Calculated properties

GGA-PBEsol gives Sc substituting for Li in Li (P-3m1) (1 in 72) a lattice constant a of 3.066 angstrom, a lattice parameter c of 5.003 angstrom, an avg. dopant–NN distance (12 neighbors) of 3.112 angstrom and a change in average atomic volume of -0.079 %.
DFT-LDA gives a two-dimensional (2D) nanosheet of GaInSeTe (R3m, No. 160) (2 layers) (remark: doubtful) an E_vac − E_VBM of 5.18 eV.
DFT-LDA predicts that a neutral As interstitial in Al4P3As (R3m) (48-atom cell, from the pure elements) (remark: doubtful: it includes the strain energy of another functional's geometry) has a defect formation enthalpy ΔH_f of 3.21 eV.
r²SCAN gives Ba2GeSe2S2 (P2_1/m, No. 11) an avg. NN distance (S) of 2.223 angstrom.
GGA-PBEsol predicts that Mn2SeTe (R3m, No. 160) (remark: not the ground state) has a lattice constant a of 4.223 angstrom, a lattice parameter c of 20.99 angstrom, a theoretical density of 4.862 g/cc, a mean distance to the closest neighbouring atom of 2.547 angstrom and a minimum atomic pair distance r_min of 2.491 angstrom.
GGA-PBE predicts that an O-on-N substitution (ON) (site 2 of 4) in AlB5N6 (R3, No. 146) (1 in 24) has a theoretical largest eigenvalue gap in the neighborhood of the Fermi level of 3.976 eV and a theoretical energy gap between occupied and unoccupied states of 0.000 eV.
HSE06@PBE predicts that the β-Si3N4(0001) surface (P6_3/m, No. 176) (5.8 Å film) has an E_vac − E_VBM of 7.07 eV.
PET-OMAD-S (machine-learned potential) gives GaN a mean atomic volume of 11.4 Å3/atom. Experimentally, GaN (P63mc) has a volume of 11.52 Å³/atom (diffraction).